DFT results

With r²SCAN+rVV10, we obtain for Ba3HfNb4O15 [#100] a D_calc of 6.20 g cm⁻³, a ΔE vs. competing phases of 29 meV/atom and a cohesive energy Ec of 6.89 eV atom⁻¹.
With r2SCAN, we obtain for BaGaH5 [#31] an average volume per atom of 14.0 A^3/atom.
With r2SCAN, we obtain for CdAlSbTe [#25] a magnetic moment per atom of 0.00 μ_B/atom.
With r2SCAN, we obtain for a chalcopyrite BeSnAs2(111) slab (remark: may be polar) a surface energy γ of 0.93 J m⁻².
Calculations on elpasolite Rb2NaYF6 with G0W0 from r²SCAN, before the exciton yield a calculated Eg (G0W0, no excitonic correction) of 11.16 eV.
With r²SCAN+rVV10, we obtain for KInTe2 [#140] a bulk elastic modulus of 22 GPa.
With r2SCAN, we obtain for Sr5Br8Cl2 [P4/n] an average volume per atom of 31.1 A^3/atom.
Calculations on Y2Ru [#140] (j: 0.0, double counting: fixed, bands: r2scan, kelvin: 600) with r²SCAN+DMFT at 600 K with J = 0 eV and a fixed double counting, paramagnetic yield a gap in the paramagnetic DMFT spectral function of 0.0 eV, a DMFT mass renormalization of 1.02 and a maximum instantaneous local moment along a single axis (DMFT) of 1.337 μB.
Calculations on LaCu2GaGe [P4/nmm] with the RPA on the bulk modulus (on r²SCAN's orbitals) yield a random phase approximation (RPA) bulk modulus B of 102 GPa.
Calculations on CdAl4P4Se [I-4] with r2SCAN yield a G of 40 GPa and an elastic modulus of 103 GPa.
With r²SCAN+rVV10, we obtain for a HgZn2Te3(33-1) slab [#9] a surface energy γ of 0.37 J m⁻².
With r2SCAN, we obtain for the (310) surface of YPt2Zn4 [P42/mnm] a vacuum work function of 3.85 eV.
Calculations on BaNiGe [#62] with r2SCAN yield a magnetic moment per atom of 0.00 μ_B/atom.
Calculations on AlRu2O6 [#150] with r2SCAN yield a bulk elastic modulus of 247 GPa.
With rev-vdW-DF2, we obtain for HfTe5 [#63] an enthalpy of formation of -0.42 eV atom⁻¹.
Calculations on a ScCu2Si2(114) slab [#139] with r2SCAN yield a vacuum work function of 4.36 eV.
With AFQMC on cohesion (with the RPA's size correction), we obtain for CsSbO3 [#148] an E_coh (AFQMC) of 4.04 eV atom⁻¹ and a ratio of the correlation contribution to the total cohesive energy of 54 %.
Calculations on AgFe2InTe4 [#121] with r²SCAN+rVV10 yield a max. atomic moment of 3.28 μB, a magnetization of 0.00 T and a magnetic energy difference ΔE = E_other − EFM (lowest-energy other order) of -116 meV per magnetic atom.
With r2SCAN, we obtain for Cu13Ga2 [P-1] a G of 49 GPa and an elastic modulus of 132 GPa.
With r²SCAN+U, we obtain for V5O9 [#1] a G of 83 GPa and an elastic modulus of 217 GPa.
Calculations on MgF2 [Pbcn] with r2SCAN yield an average volume per atom of 10.7 A^3/atom. Experimentally, MgF2 (P42/mnm) has a volume of 10.88 Å³/atom (diffraction).
Calculations on Ca3BN3 [#123] with G0W0 from HSE06 yield a minimum direct G0W0 band gap (HSE06 starting point) of 1.87 eV and an excess of the smallest direct quasiparticle bandgap over the fundamental one in one-shot GW from HSE06 of 0.01 eV.
Calculations on Ba3Ni2O6 [I4/mmm] with r²SCAN+DMFT at 600 K yield a relative spectral weight of the magnetic ions at the poorer edge of that gap of 0.00 %.
With r2SCAN, we obtain for zircon-type TaBO4 a G of 171 GPa and an elastic modulus of 432 GPa.
With r²SCAN+U, we obtain for CrUO4 [#60] a bulk elastic modulus of 194 GPa.
Calculations on Pd7Ag3 [C2/m] (no spin) with r2SCAN yield a D_calc of 11.41 g cm⁻³, a cohesive energy Ec of 3.76 eV atom⁻¹ and a N(EF) of 1.052 per eV per atom.
Calculations on PbPr2Si2S8 [#9] with G0W0 from HSE06 (remark: 4f levels left out) yield a minimum direct G0W0 band gap (HSE06 starting point) of 3.98 eV and an excess of the smallest direct quasiparticle bandgap over the fundamental one in one-shot GW from HSE06 of 0.11 eV.
Calculations on Ba4P2O [#139] with AFQMC on cohesion (against r²SCAN+rVV10) yield an auxiliary-field quantum Monte Carlo correction to the cohesive energy of -0.31 eV atom⁻¹.
Calculations on Sc4FeAl3 [P4/mmm] with derived from VASP (r²SCAN) and from the RPA on formation and cohesion (on r²SCAN's orbitals) yield a random-phase approximation energy of formation relative to the DFT value of 0.002 eV atom⁻¹.
Calculations on Cs2KMnF6 [I4/mmm] with r²SCAN+U yield a D_calc of 4.26 g cm⁻³ and a ΔE vs. competing phases of -27 meV/atom. Measurements on it find a density of 4.24 g/cm³ (powder, pycnometry).
With r2SCAN, we obtain for Li2GeTeO6 [#146] a magnetic moment per atom of 0.00 μ_B/atom.
Calculations on agmantinite (Ag2MnSnS4) with r2SCAN yield an enthalpy of formation of -0.53 eV atom⁻¹.